DFT results

r2SCAN predicts that MoCoP$_2$ (P6$_3$/mmc) has a density of 6.90 g/cm³, an energy above competing phases of -13 meV/atom, a cohesive energy of 4.90 eV/atom and a states at Fermi level of 0.45 per eV per atom.
r²SCAN+rVV10 predicts that PbSnTe2 (R-3m) has a lowest optical vibration of 15 cm⁻¹ and a highest vibration at Γ, with the longitudinal shift of 126 cm⁻¹.
r²SCAN+D4 gives Sb$_3$AsO$_2$S$_4$ (P1) a formation energy of -0.64 eV per atom.
r²SCAN+rVV10, for the best-conducting or the mean polarisation gives NbW$_3$Te$_6$Se$_2$ (Pmm2) an energy of the lowest plasmon for the best-conducting or the mean polarisation of 19.97 eV.
r²SCAN+rVV10 gives NaLa$_3$S$_4$ (Pm$\bar{3}$m) a formation energy of -2.31 eV per atom.
HSE06 predicts that Rb$_2$AlH$_5$ (P4/mmm) has a theoretical band gap of 3.24 eV.
r2SCAN gives K2LiTlF6 (I4/m) a net magnetic moment of 0.00 μB per atom.
G₀W₀@r²SCAN predicts that orthorhombic distrontium silicide (start: r²SCAN) has a least direct gap by G0W0 from r2SCAN of 0.94 eV and an excess of the least direct gap over the band gap by G0W0 from r2SCAN of 0.00 eV.
r2SCAN gives SrCu$_4$P$_3$ (P4/mmm) a phonon-limited resistivity at 300 K along the best direction in r2SCAN of 20.62 μΩ cm, a ratio of the highest to the lowest resistivity by direction in r2SCAN of 1.05, a phonon-limited resistivity at 77 K by Ziman's formula in r2SCAN of 3.45 μΩ cm, a rise of the phonon-limited resistivity with temperature at 300 K in r2SCAN of 0.37 % per K, a Drude lifetime of the electrons at 300 K in r2SCAN of 13.0 fs and a plasma energy in r2SCAN of 4.20 eV.
HSE06 predicts that GaSbO$_4$ (gallium antimonate) (Pmc2$_1$) has a theoretical least direct gap of 3.65 eV and a density of 6.04 g/cm³. In the lab, GaSbO4 (rutile, P42/mnm) shows a density of 6.54 g/cm³.
HSE06 (with r²SCAN's spin-orbit coupling added) predicts that Ba$_2$OTe (P4/nmm) (gap: HSE06, wavelength: 589, thickness: 500) has a theoretical band gap with spin-orbit coupling of 2.42 eV and a theoretical excess of the least direct gap over the band gap with spin-orbit coupling of 0.00 eV. Experiment gives it an optical gap of 2.93 eV (for light polarised perpendicular to c, at an unstated temperature, by optical absorption, on a thin flake of a single crystal).
r²SCAN+rVV10, averaged at 300 K gives InSeBr (indium selenobromide) (Pmmn) a mean hole mass of 0.71 mₑ.
PBE, for the best-conducting or the mean polarisation gives KZnAl$_3$Ge (Cmcm) (wavelength: 633, thickness: 10) an energy of the lowest plasmon for the best-conducting or the mean polarisation of 11.65 eV.
isotropic Eliashberg theory in PBEsol predicts that Cu$_2$Be (I4/mmm) has a superconducting temperature by isotropic Eliashberg theory of 0.0 K.
r2SCAN gives SrMg$_2$Ir$_2$ (I4/mmm) a net magnetic moment of 0.00 μB per atom.
r2SCAN predicts that BaSi (barium monosilicide) (Cmcm) has a volume of 31.6 Å³ per atom. Measurements on BaSi (Cmcm) find a volume of 30.97 Å³/atom (diffraction).